First-principles data

crystal  space group  functional  volume [Å³ per atom]  observed
Ru (ruthenium metal)  -  DFT-r2SCAN  13.5  volume 13.57 Å³/atom (diffraction)
Li4NH  I41/a  PET-MAD-S 1.6 (machine-learned potential)  9.6  volume 9.79 Å³/atom (293 K, diffraction)
GeBi3SbTe7  P3m1, trigonal  DFT (LDA)  31.4  -
4H-silicon carbide  -  PBE+D4  10.3  SiC (R3m): volume 10.33 Å³/atom (diffraction)